Simulation summary

Task: estimate the MACE-MPA-0 (machine-learned potential) result for Ga substituting for Mg in MgMnTe2 (P-4m2) (1 in 8).
Answer: substitution energy 1.26 eV

Task: estimate the PBE+D3(BJ) result for the GaAl3As3Sb (010) surface (Cm) (t_film = 10.2 Å) (remark: doubtful: it includes the strain energy of another functional's geometry).
Answer: surface energy 0.89 J/m2

Q: What does HSEsol give for a free-standing 2D crystal of O1-nickel(IV) oxide (1 layer thick)?
A: The calculated smallest direct gap is 3.140 eV.

Q: What does PBE give for the Al5P4As (11-20) surface (R3m) (t_film = 5.9 Å)?
A: The electron affinity is 5.11 eV.

Q: What does LDA give for a free-standing 2D crystal of hafnium zirconium selenide HfZr2Se6 (R-3) (1 layer thick)?
A: The calculated smallest direct gap is 1.112 eV.

Q: What does PBEsol give for the intermetallic Mn3Sn (0001) surface (P6_3/mmc) (t_film = 8.5 Å)?
A: The work function is 4.52 eV.

Measurements on the (110) surface of GaSb (F-43m) find an ionisation energy of 4.91 eV ((110) face).
Q: What does HSE03 give for the cubic gallium(III) antimonide (110) surface (t_film = 13.2 Å)?
A: The ionization potential is 4.76 eV.

Task: estimate the PBEsol result for the (11-20) surface of LaYO3 (P-3m1) (3.8 Å film).
Answer: surface energy 1.03 J/m2

Task: estimate the AM05 result for the intermetallic FeNi2 (110) surface (I4/mmm) (t_film = 7.1 Å) (remark: doubtful).
Answer: spin polarisation near the Fermi level -70.84 %

Q: What does r²SCAN give for a neutral antimony antisite on the selenium site (Sb_Se) (3-fold site) in a sheet of antimony(III) selenide (35-atom simulation cell) (remark: doubtful)?
A: The work function is 5.32 eV.

Task: estimate the PBE result for a (10-10)-oriented surface of tantalum niobium carbide Ta2NbC3 (P-3m1) (t_film = 8.2 Å).
Answer: work function 3.94 eV

When Ta2O5 (phase not stated) is measured, the electron affinity is 3.3 eV.
Q: What does PBEsol give for the tantalum(V) oxide (010) surface (Cmmm) (t_film = 6.4 Å)?
A: The electron affinity is 3.67 eV.

Q: What does PBE give for a (0001)-oriented surface of cobalt aluminum oxide CoAlO3 (R-3) (t_film = 8.6 Å) (remark: doubtful: it includes the strain energy of another functional's geometry)?
A: The surface energy is 1.41 J/m2.

Experimentally, undoped MgF2 (P42/mnm) has a band gap of 12.4 eV (reflectance).
Task: estimate the LDA result for Sb substituting for Mg in rutile MgF2 (P42/mnm) (under +1.5% of biaxial strain in the (001) plane, 1 in 8).
Answer: calculated widest gap near the Fermi level 3.535 eV and calculated gap between filled and empty levels 0.362 eV

Q: What does PBE give for SrCaPbSnO6 (Cm)?
A: The hole mass (harmonic mean over directions) is 1.837 m_e.

Task: estimate the PET-OMAD-S (machine-learned potential) result for Ga3AlAsP2Sb (Cm).
Answer: volume 22.7 Å³/atom